{"compound": "Li5Cu2C12", "space_group": "P-6m2", "method": "PBE", "theoretical band gap [eV]": 0.00}
{"compound": "Cd2PtS4", "space_group": "Cmmm", "method": "HSE06 with spin-orbit coupling", "theoretical band gap [eV]": 1.06}
{"compound": "Hf2TiS6", "space_group": "P-31m", "method": "HSE06", "theoretical band gap [eV]": 1.47}
{"compound": "MnSn2O6", "space_group": "P42/mnm", "method": "r²SCAN+U", "theoretical band gap [eV]": 1.32}
{"compound": "Ba2Si", "space_group": "Pnma", "method": "HSE06", "theoretical band gap [eV]": 0.31}
{"compound": "TiSb2", "space_group": "I4/mcm", "method": "PBE", "theoretical band gap [eV]": 0.00}
{"compound": "Pd3P2S8", "space_group": "P-3m1", "experimental value": "band gap 2.12 eV", "method": "HSE06", "theoretical band gap [eV]": 2.60}
{"compound": "CaY2S4", "space_group": "Pnma", "method": "r²SCANh", "theoretical band gap [eV]": 2.51}
{"compound": "RbMgHfF7", "space_group": "Cmcm", "method": "HSE06", "theoretical band gap [eV]": 9.10}
{"compound": "CsInSnCl6", "space_group": "Pna2_1", "method": "DD-RSH-CAM with spin-orbit coupling", "theoretical band gap [eV]": 5.93}
{"compound": "LiAlSiS4", "space_group": "I-4", "method": "r²SCAN+rVV10", "theoretical band gap [eV]": 3.55}
{"compound": "Eu2SnSb2H2", "space_group": "P-4m2", "method": "PBE", "theoretical band gap [eV]": 0.00}
{"compound": "BaSc2OF6", "space_group": "Cmmm", "method": "HSE06", "theoretical band gap [eV]": 5.93}
{"compound": "Cs2InH3", "space_group": "P-3m1", "method": "HSEsol", "theoretical band gap [eV]": 1.33}
{"compound": "Li3Cu3V2O8", "space_group": "Pm", "method": "DD-r²SCANH with spin-orbit coupling", "theoretical band gap [eV]": 2.68}
{"compound": "Hf9Mo4Si", "space_group": "P63/mmc", "method": "r2SCAN", "theoretical band gap [eV]": 0.00}